Computed values

| Compound | Symmetry | System | measured | Functional | Remark | Result |
|---|---|---|---|---|---|---|
| CdGe₃S₄ | R3m, rhombohedral | - | - | MACE-MPA-0 (machine-learned potential) | - | elastic stiffness c44 6.10 GPa; maximum phonon frequency at Γ (simulation cell) 224.6 1/cm; ν (Hill average) 0.324; polycrystalline P-wave velocity 2.696 km/s; transverse wave speed cT in a polycrystalline solid 1.377 km/s; ΘD (elastic) 163.1 K |
| CSi₇ | P3m1, trigonal | (11-20) slab, 9.1 Å thick | - | PBEsol | - | ionization potential 4.95 eV |
| B1 PbS | - | (001) slab, 15.1 Å thick | PbS (Fm-3m): electron affinity = 4.6 eV (300 K) | r2SCAN+rVV10 | - | electron affinity (EA) 3.39 eV |
| TiZr₂HfS₈ | Amm2, orthorhombic | 2D sheet, 2L | - | optB86b-vdW | doubtful | electron affinity (EA) 5.79 eV |
| Co₂NiS₄ | I4₁/amd, tetragonal | - | - | RPBE | - | DOS within ~0.4 eV of EF 0.575 states/eV per atom |
| Ta₂HfMgO₈ | C2, monoclinic | neutral native Hf interstitial (Hfᵢ), 24-atom cell, chemical potentials of the pure elements | - | LDA | doubtful: it includes the strain energy of another functional's geometry | formation energy 1.10 eV |
| rutile GeO2 | P42/mnm | - | optical gap = 5.35 eV (rutile, direct-allowed transition) | LDA | - | theoretical largest spacing between adjacent energy levels near the Fermi level 1.901 eV; theoretical energy gap between occupied and unoccupied states 1.901 eV |
| orthorhombic GeS | Pnma | sheet, 3 layers | GeS (Pnma): band gap = 1.6 eV (nanostructure, 60 layers, absorption edge) | HSE06@PBE | - | theoretical band gap 1.98 eV |